We ran HSE06 hybrid DFT on Cu2ZrSe2S in C2/m and found that its computed smallest direct gap is 1.43 eV and its computed SOC-corrected band gap is 1.15 eV.
We ran HSE06 hybrid DFT on rocksalt cobalt(II) oxide in Fm-3m and found that its computed smallest direct gap is 4.22 eV.
We ran HSE06 hybrid DFT on Mg3Te2Se in Cmc21 and found that its computed smallest direct gap is 3.31 eV, its computed SOC-corrected band gap is 3.07 eV, its crystallographic density Dx is 3.62 g/cm³ and its energy relative to competing phases is 8 meV per atom.
We ran HSE06 hybrid DFT on β-lithium orthovanadate and found that its computed smallest direct gap is 5.81 eV. When it is measured, the optical gap is 3.87 eV (single crystal, UV-visible transmission edge).
We ran HSE06 hybrid DFT on Cd2GeSe4 in I-4 and found that its computed smallest direct gap is 1.91 eV and its computed SOC-corrected band gap is 1.78 eV.
When In2SiTe4 in I-4 is calculated with HSE06 hybrid DFT, the computed smallest direct gap is 1.26 eV.
When monoclinic lithium metavanadate in C2/c is calculated with HSE06 hybrid DFT, the computed smallest direct gap is 4.77 eV. In the lab, LiVO3 (C2/c) shows a band gap of 3.1 eV (powder, 295 K, diffuse reflectance).
We ran HSE06 hybrid DFT on BaSnF6 in R-3 and found that its computed smallest direct gap is 7.83 eV and its computed SOC-corrected band gap is 7.83 eV.